First-principles data

trigonal MnSSeZn (No. 156), 2:2 superlattice by DFT (PBE) -> atomic volume 23 Å³/atom
ZrMoN2 (P-6m2) by DFT (PBE) -> atomic volume 11 Å³/atom
Au3CuSn4 (P2/m) by r2SCAN meta-GGA -> atomic volume 22 Å³/atom
monoclinic ordered In0.75Al0.25As (No. 8) by revPBE -> atomic volume 29 Å³/atom
monoclinic HfN4Ti2Zr (No. 10), 2:2 superlattice by r2SCAN meta-GGA -> atomic volume 11 Å³/atom
cubic BaO6SrTi2 (No. 225), 1:1 superlattice by PET-OMAD-S (machine-learned potential) -> atomic volume 12 Å³/atom
monoclinic Ge2NbSi6TaW2 (No. 7), 2:2 superlattice by PET-MAD-S 1.6 (machine-learned potential) -> atomic volume 14 Å³/atom
orthorhombic ordered Al0.5Ga0.5Sb (No. 21) by r2SCAN meta-GGA -> atomic volume 23 Å³/atom
tetragonal BaHfO6SrZr (No. 99), 1:1 superlattice by DFT (PBEsol) -> atomic volume 14 Å³/atom
Ta3Ti3BSi2 (P-62m), 1 + 1 superlattice by DFT (PBE) -> atomic volume 15 Å³/atom
Li4Ag2BiSb (P-4m2), 1 + 1 superlattice by r2SCAN meta-GGA -> atomic volume 19 Å³/atom
trigonal Ga2InO6Sc (No. 164), 1:1 superlattice by DFT (PBE) -> atomic volume 12 Å³/atom
monoclinic Pb2SSeSn2Te2 (No. 6), 2:2 superlattice by DFT (PBE) -> atomic volume 31 Å³/atom
orthorhombic O6Sr2TiZr (No. 25) by MACE-MPA-0 (machine-learned potential) -> atomic volume 14 Å³/atom
tetragonal Ag2CuLiTi4 (No. 99), 2:2 superlattice by DFT (PBE) -> atomic volume 17 Å³/atom
FeCoPdPtB4 (Pm), 1 + 1 superlattice by DFT-LDA -> atomic volume 9 Å³/atom
rutile O2V by PET-OMat-S (machine-learned potential) (remark: doubtful: it relaxed to a cell whose proportions differ from the given one's by over 8%) -> atomic volume 10 Å³/atom; vs measured: volume = 9.77 Å³/atom (diffraction)
MgVAs2 (P63/mmc) by DFT (PBE) -> atomic volume 18 Å³/atom
Si6GeCSn4 (Pc), 2 + 2 superlattice by DFT (PBEsol) -> atomic volume 22 Å³/atom
monoclinic AlGaIn2N4 (No. 6), 2:2 superlattice by PET-OMat-S (machine-learned potential) -> atomic volume 13 Å³/atom
hexagonal ordered NiSb0.5As0.5 (No. 187) by DFT (PBEsol) -> atomic volume 15 Å³/atom
orthorhombic As2LaRh2Y (No. 25), 2:2 superlattice by vdW-DF2 -> atomic volume 23 Å³/atom
RbLaHf2O6 (Amm2) by SevenNet-0 (machine-learned potential) -> atomic volume 14 Å³/atom
orthorhombic O4SnTi (No. 65), 1:1 superlattice by DFT-LDA -> atomic volume 11 Å³/atom